Computed values

ZnHgMgTe3 (Cm, no. 8), (010) face, d_slab = 8.9 Å; HSE06 hybrid DFT; calculated minimum direct band gap: 2.321 eV
SrInClBr2 (P21/m), (010) surface, 14.1 Å film; HSE12+SOC; calculated minimum direct band gap: 4.280 eV
CaZnPH (R-3m), (11-20) surface, 9.9 Å film; DFT-LDA; calculated minimum direct band gap: 0.952 eV
SrZrPI (R3m), (11-20) surface, 8.1 Å film; DFT (PBEsol) (remark: doubtful: the gap is so narrow that the bands may be crossed or inverted); calculated minimum direct band gap: 0.164 eV
Ag2CaSrAs2 (P-3m1, no. 164), (11-20) face, d_slab = 4.5 Å; HISS; calculated minimum direct band gap: 1.009 eV
CaLaAsSe (R3m), (11-20) surface, 6.4 Å film; HISS; calculated minimum direct band gap: 1.013 eV
ZnLaSi (I-4m2, no. 119), (100) face, d_slab = 4.2 Å; HSE06 hybrid DFT; calculated minimum direct band gap: 0.442 eV
MgZn2S3 (Cmc21); GW (G0W0@PBE); calculated minimum direct band gap: 3.901 eV
LiRb2As (Cmcm, no. 63), (010) face, d_slab = 16.4 Å; r2SCAN meta-GGA; calculated minimum direct band gap: 0.265 eV
SnPb3O6 (R-3, no. 148); HSEsol; calculated minimum direct band gap: 2.513 eV
Bi5SbSe2Te7 (Cm), sheet, 1 layer; r2SCAN+D3(BJ); calculated minimum direct band gap: 1.269 eV
α-cristobalite SiO2 (P41212); r2SCAN meta-GGA; calculated minimum direct band gap: 6.333 eV [expt.: SiO2 (P42/mnm): optical gap = 8.75 eV (single crystal, 290 K, optical absorption threshold)]
ordered Ga0.2Al0.8N (I-4, no. 82), (100) face, d_slab = 3.5 Å; HSE06 hybrid DFT; calculated minimum direct band gap: 1.821 eV
GeP (R-3m, no. 166), two-dimensional crystal, thickness of 4 layers; HSE06+D3(BJ); calculated minimum direct band gap: 1.872 eV [expt.: bulk GeP (C2/m): band gap = 0.9 eV]
In2AlSb3 (Imm2), (010) surface, 20.3 Å film; HSE06 hybrid DFT; calculated minimum direct band gap: 1.244 eV
BPSe4 (I-4, no. 82), (100) face, d_slab = 5.6 Å; TM; calculated minimum direct band gap: 1.670 eV